MoAlO2 (space group R-3m), pressurized to 12 GPa by r²SCAN => unit-cell edge length a 2.732 Å, c-axis lattice parameter 19.41 Å, volumetric mass density 6.153 g/cm³, mean nearest-neighbour distance 1.916 Å, distance from aluminum to the closest atom in its first coordination shell 1.857 Å, largest Al–ligand distance in the first coordination shell 1.857 Å
In2TiF6 (space group P-3m1) by PBEsol (remark: doubtful: the cell is unstable against strain in DFT) => C11 26.94 GPa, C12 34.61 GPa, C13 16.28 GPa, C33 35.83 GPa, C44 11.48 GPa
Ni3AuCu2In2 (space group Amm2) by r²SCAN => volumetric mass density 10.81 g/cm³, mean nearest-neighbour distance 2.590 Å, unit-cell edge length a 4.348 Å, b lattice parameter 5.551 Å, c-axis lattice parameter 9.291 Å, average distance from the In site to its 12 nearest neighbors 2.731 Å
Al6SbAs5 (space group R3) by HSE06 => calculated electronic band gap 2.14 eV
Pt4Co4Si3Ge (space group Pm) by HSE06 => net spin moment 0.45 Bohr magnetons per atom
LiSmS2 (space group R-3m) by MACE-MPA-0 (machine-learned potential) => shear modulus (VRH average) 23.96 GPa, Young's modulus (Voigt–Reuss–Hill average) 60.85 GPa, C11 99.79 GPa, C12 31.82 GPa, C13 20.47 GPa, C33 63.67 GPa
InAl4As4Sb (space group R3m) by PBEsol => average electron effective mass 0.08 m_0
chalcopyrite CuGaTe2 by r²SCAN => V/N 27.3 Å^3/atom
BeZn4Se5 (space group I-4) by PET-OMAD-S (machine-learned potential) (remark: without LO-TO splitting) => ω_max(Γ) 470 cm^-1
Fe5Si7 (space group I4mm), (001)-plane biaxial strain: -3% by TASK => density of states within about 0.4 eV of the Fermi energy 0.482 states/eV per atom, spin polarization near the Fermi level -61.27 %, maximum spin magnetic moment on a single atom 1.514 μB
AsF3 (space group Fm-3m) by r²SCAN => volumetric mass density 5.666 g/cm³, mean nearest-neighbour distance 2.324 Å, unit-cell edge length a 5.367 Å, average distance from the As site to its 8 nearest neighbors 2.324 Å
MgGa2O4 (space group Pnma), +3.38% shear strain between [100] and [010] by PET-OMAD-S (machine-learned potential) => total energy per atom referenced to zero strain 1.860 meV per atom, shearing stress 1.839 GPa
rocksalt GeS, pressurized to 2 GPa by r2SCAN+rVV10 => V/N 18.8 Å^3/atom [expt.: GeS (Pnma) at ambient pressure: volume = 20.48 Å³/atom (diffraction)]
ordered LaP0.5As0.5 (space group P4/mmm) by BEEF-vdW (remark: doubtful: it includes the strain energy of another functional's geometry) => ΔE relative to the R-3m configuration 6.341 meV per atom
CdLa2MnO6 (space group R3), R3 order with 71% unlike pairs by HSE06 => V/N 13.6 Å^3/atom
KAgC2N2 (space group R-3m), -3% uniaxial deformation along [1-100] by AM05 (remark: doubtful) => harmonic mean of the directional hole effective masses 2.683 m_0
InGa2 (space group I4/mmm), [100] axis strained by +3%, remaining dimensions unchanged by r²SCAN (remark: doubtful: the k-mesh, or the interpolation on it, may be too coarse) => density of states within about 0.2 eV of the Fermi energy 0.367 states/eV per atom, Fermi velocity averaged over the Fermi surface 12.07 10⁵ m/s, total energy per atom referenced to zero strain 4.653 meV per atom, uniaxial stress (+ tensile, − compressive) 1.899 GPa
SrAg4Ge3 (space group P4/mmm) by MACE-MPA-0 (machine-learned potential) => formation energy per atom -0.15 eV atom⁻¹
Sc4TeS2 (space group Cmcm), +1.5% biaxial strain in the (010) plane by SevenNet-0 (machine-learned potential) => total energy per atom referenced to zero strain 1.498 meV per atom, average of the two in-plane principal stresses (tension taken as positive) 0.790 GPa
Rh2MnGa (space group Fm-3m) by PBEsol => volumetric mass density 10.22 g/cm³, mean nearest-neighbour distance 2.593 Å, unit-cell edge length a 5.989 Å, average distance from the Rh site to its 8 nearest neighbors 2.593 Å
NaAg3HfTe4 (space group P-43m) by MS2 (remark: doubtful: it includes the strain energy of another functional's geometry) => formation energy per atom -0.46 eV atom⁻¹
V2Fe (space group I4/mmm) by r²SCAN (remark: doubtful) => density of states within about 0.2 eV of the Fermi energy 0.586 states/eV per atom, Fermi velocity averaged over the Fermi surface 4.076 10⁵ m/s, spin polarization near the Fermi level 13.70 %, shear modulus (VRH average) 102.8 GPa, Young's modulus (Voigt–Reuss–Hill average) 256.6 GPa, C11 330.1 GPa
Co2AgNi5 (space group P2), (001)-plane biaxial strain: -0.75% by PBEsol => net spin moment 0.77 Bohr magnetons per atom
GdCo2Ge2 (space group I4/mmm) by PBEsol (remark: not the ground state) => net spin moment 1.42 Bohr magnetons per atom